CaPd3Ti4O12 (Im-3) was studied in HSE06, where its calculated bandgap energy equals 2.14 eV.

Within r2SCAN, Y3N (P63/mcm) is found to have an enthalpy of formation of -0.88 eV per atom.

the ordered Mg0.5Zn0.5S (101) surface (I-42d) was studied in r2SCAN, where its specific surface energy equals 0.80 J/m^2.

Within r2SCAN+U, MgZn4Fe2O8 (R3m) is found to have a calculated density of 5.00 g/cm³ and an energy relative to competing phases of 114 meV per atom.

Within r2SCAN+rVV10, LaSbTe3 (P21/m) is found to have an enthalpy of formation of -0.93 eV per atom.

Li2Fe3Pd3Al8 (Pm-3m) was studied in PBEsol, where its enthalpy of formation equals -0.50 eV per atom.

Within r2SCAN, CuGaO3 (C2/m) is found to have a calculated density of 5.61 g/cm³, an energy relative to competing phases of 107 meV per atom and an E_coh of 4.30 eV per atom.

Fe2CH4S3 (Cmcm) was studied in HSE06, where its calculated bandgap energy equals 1.79 eV.

Within r2SCAN, Ruddlesden–Popper Sr3Ti2O7 (I4/mmm) is found to have an average volume per atom of 12.9 Å³ per atom. In experiments on it, the volume is 12.92 Å³/atom (diffraction).

Within r2SCAN+rVV10, the chalcopyrite MgSnSb2 (100) surface is found to have a specific surface energy of 0.61 J/m^2.

Cu2FeGa3O7 (R3m) was studied in r2SCAN+U+rVV10, where its bulk modulus equals 186 GPa.

NaAcAlNbO6 (R3) was studied in the RPA on the bulk modulus (on PBEsol's orbitals), where its bulk modulus K calculated within the RPA equals 194 GPa.

Within r2SCAN+rVV10, RhAu3Sb2 (Pbam) is found to have an average volume per atom of 20.4 Å³ per atom.

Cu2FeGaS4 (I-42m) was studied in r2SCAN, where its largest site-resolved magnetic moment equals 3.50 μ_B, its saturation magnetization equals 0.00 T and its E(lowest non-FM order) − E(FM) equals -57 meV per magnetic atom.

the W3MnCo4B4 (101) surface (Pm) was studied in r2SCAN, where its specific surface energy equals 3.27 J/m^2.

Within r2SCAN, La3O4 (C2/m) is found to have a largest site-resolved magnetic moment of 0.26 μ_B, a saturation magnetization of 0.00 T and an E(lowest non-FM order) − E(FM) of -1.2 meV per magnetic atom.

Co5Si3 (P63/mcm) was studied in r2SCAN, where its bulk modulus equals 197 GPa.

CuFeO2 (Pmc21) was studied in HSE06, where its calculated minimum direct band gap equals 1.90 eV, its calculated density equals 5.28 g/cm³ and its energy relative to competing phases equals 106 meV per atom. Experimentally, CuFeO2 (delafossite, R-3m) has a density of 5.52 g/cm³ (calculated from cell of artificial material, X-ray density).

Fe2Ti8O19 (Amm2) was studied in r2SCAN+U, where its bulk modulus equals 178 GPa.

Y2ScFe6Os3B6 (R-3m) was studied in r2SCAN, where its magnetic moment equals 0.00 Bohr magnetons per atom.

Within r2SCAN, TbTiVN4 (P4/nmm) (remark: 4f moments left out) is found to have a magnetic moment of 0.00 Bohr magnetons per atom.

VTe2 (Pnnm) was studied in r2SCAN+rVV10, where its largest site-resolved magnetic moment equals 2.40 μ_B, its saturation magnetization equals 0.00 T and its E(lowest non-FM order) − E(FM) equals -19.3 meV per magnetic atom.

Within r2SCAN+U, SrNi3O6 (C2/m) is found to have a bulk modulus of 112 GPa.

the Sc2Au4ZnAl (11-21) surface (P-3m1) was studied in r2SCAN, where its specific surface energy equals 1.44 J/m^2.

FePd6Au (P4/mmm) was studied in r2SCAN, where its enthalpy of formation equals -0.12 eV per atom.

Within r2SCAN, the Ti2MnC2H (111) surface (P4/nmm) is found to have a vacuum work function of 3.95 eV.

Within r2SCAN+rVV10, Sn2TeS (R-3m) is found to have an average volume per atom of 27.7 Å³ per atom.

Within r2SCAN, CoNi5GeTe2 (I4mm) is found to have an average volume per atom of 14.9 Å³ per atom.

Within r2SCANh, Zn3TeO6 (R3) is found to have an enthalpy of formation of -1.46 eV per atom.

Within r2SCAN+U+rVV10, YBiCoO6 (P-1) is found to have an enthalpy of formation of -1.77 eV per atom.

Sn2SiTe6 (P21/c) was studied in r2SCAN+rVV10, where its magnetic moment equals 0.00 Bohr magnetons per atom.

SrPb3Se4 (Pm-3m) was studied in G0W0 with spin-orbit coupling, where its calculated bandgap energy equals 0.52 eV.